DFT results

Task: estimate the PBEsol result for MnIrSi [Pnma].
Answer: net spin moment 1.12 μB per atom

Q: What does PET-OMat-S (machine-learned potential) give for CrCuInAl [P4mm] (remark: not the ground state; without LO-TO splitting)?
A: The highest optical phonon frequency at Γ is 288 cm^-1.

Q: What does PBE give for CuBiS2 [Pnma] (under biaxial strain of +2.4% in the (001) plane) (remark: doubtful)?
A: The average of the two in-plane principal stresses (tension taken as positive) is 1.411 GPa.

Q: What does MS2 give for BN [P-6m2]?
A: The average volume per atom is 5.8 Å3/atom.
In the lab, BN (F-43m) shows a volume of 5.91 Å³/atom (diffraction).